With vdW-DF3-opt2, we obtain for cubic ordered AgI₀.₇₅Cl₀.₂₅ (Pm3̄m) a Voigt–Reuss–Hill shear modulus of 12.32 GPa, a Hill Young's modulus E_H of 33.76 GPa, a maximum zone-centre phonon frequency ω_max of the modelled cell of 119.4 1/cm, an isotropic Poisson ratio (VRH) of 0.371, a longitudinal wave velocity of the polycrystalline aggregate of 3.002 km/s and a S-wave velocity of the polycrystalline material of 1.360 km/s.

Calculations on monoclinic ordered GeS₀.₅Se₀.₅Te (C2) with HSE yield a computed band-gap energy of 0.83 eV.

With HSE12, we obtain for tetragonal NaLaVO₄ (P4/nmm) (-1.5% uniaxial deformation along [001]) (remark: not the ground state) a maximum site-projected spin moment of 0.773 Bohr magnetons, a total energy per atom referenced to zero strain of 0.796 meV per atom and a uniaxial stress σ (positive in tension) of -1.361 GPa.

With GGA-PBEsol, we obtain for cubic ordered KBaAs₀.₇₅P₀.₂₅ (P4̄3m) a formation energy per atom of -0.75 eV/atom.

With HSE, we obtain for orthorhombic InGaBP₃ (Imm2) (constrained to the InGaBAs₃ lattice) a computed lowest direct bandgap of 1.184 eV.

Calculations on tetragonal BaRuIrGe₂ (I4̄m2) with SevenNet-0 (machine-learned potential) yield a minimum optical phonon frequency ω_min at the Γ point (imaginary modes negative) of 50.80 1/cm.

Calculations on trigonal Mn₂FeC₆As₆ (P3̄1m) with GGA-PBEsol yield a minimum optical phonon frequency ω_min at the Γ point (imaginary modes negative) of 18.60 1/cm.

Calculations on tetragonal ordered Sn₀.₁₂₅Si₀.₈₇₅ (P4̄m2) (-1.2% (001) biaxial strain) with GFN1-xTB (tight binding) (remark: doubtful: the gap is so narrow that the bands may be crossed or inverted) yield a computed band-gap energy of 0.04 eV.

With GGA-PBEsol, we obtain for tetragonal Au₂Pd₂SnSb (I4mm) a N(E) within ~0.2 eV of E_F of 0.460 states/eV per atom, a Voigt–Reuss–Hill shear modulus of 26.25 GPa, a Hill Young's modulus E_H of 73.62 GPa, an elastic stiffness c11 of 151.8 GPa, an elastic stiffness c12 of 93.27 GPa and an elastic stiffness c13 of 112.9 GPa.

With r²SCAN, we obtain for LaRh2Ge2 (I4/mmm) a formation energy per atom of -0.97 eV/atom.

With LDA, we obtain for cubic Ba₂SbAsO₆ (Fm3̄m) (remark: doubtful: the cell and its end members may not have kept one structure) an E_mix (ref. BaSbO₃ and BaAsO₃, both R3̄) of 5.087 meV per atom.

With optB88-vdW, we obtain for monoclinic ordered Cs₀.₅Rb₀.₅LiZnS₂ (C2) a m_h* (harmonic average over directions) of 0.689 m_e.

With HSE03+SOC, we obtain for CaLuNi2As2 (P-3m1) a computed band-gap energy of 0.00 eV.

Calculations on CoNiAgAl (Pmm2) with EAM (force field) yield a Voigt–Reuss–Hill shear modulus of 33.89 GPa, a Hill Young's modulus E_H of 92.48 GPa, an isotropic Poisson ratio (VRH) of 0.364, a longitudinal wave velocity of the polycrystalline aggregate of 4.628 km/s, a S-wave velocity of the polycrystalline material of 2.138 km/s and a Debye temperature derived from elastic moduli of 296.6 K.

With r²SCAN, we obtain for orthorhombic BeHgMnTe₃ (Imm2) (remark: not the ground state) an atomic volume of 29.7 Å³ per atom.

Calculations on MgMoSe4 (C2/c) (+3% biaxial strain in the (010) plane) with rVV10 (remark: without LO-TO splitting) yield a highest optical phonon frequency at Γ of 312 1/cm.

With PET-OMat-S (machine-learned potential), we obtain for TiAg2 (Cmmm) (remark: without LO-TO splitting) a highest optical phonon frequency at Γ of 194 1/cm.

Calculations on BaCaAu2Bi2 (P-3m1) with GGA-PBEsol (remark: without LO-TO splitting) yield a highest optical phonon frequency at Γ of 176 1/cm.

Calculations on monoclinic Cs₂Na₃LiF₆ (C2) with r²SCAN+D3(BJ)-ATM yield a static ε_r of 7.9.

With vdW-DF3-opt2, we obtain for trigonal GaGe₅ (P3̄m1) a N(E) within ~0.2 eV of E_F of 0.459 states/eV per atom.

With HSE, we obtain for tetragonal Cs₂Li₄Br₅Cl (I4̄2m) (at a pressure of 1.5 GPa) an a of 5.889 Å, a c-axis lattice parameter of 19.01 Å, a D_calc of 3.671 g/cm3, an avg. NN distance r_NN of 2.627 Å, a distance from cesium to the closest atom in its first coordination shell of 3.590 Å and a maximum distance from Cs to its first-shell neighbors of 3.629 Å.

With r²SCAN+rVV10, we obtain for ZrTi2Co6Ge3 (Immm) a net spin moment of 0.50 μB per atom.

With HSE, we obtain for hexagonal germanium carbide (P6̄m2) a computed lowest direct bandgap of 2.371 eV.

With r²SCAN0, we obtain for wurtzite ZnTe (P63mc) (-1.2% biaxial strain in the (0001) plane) a computed lowest direct bandgap of 3.285 eV. In the lab, ZnTe (P63mc) shows a band gap of 2.3 eV (nanostructure, micro-photoluminescence of single nanowires at room temperature).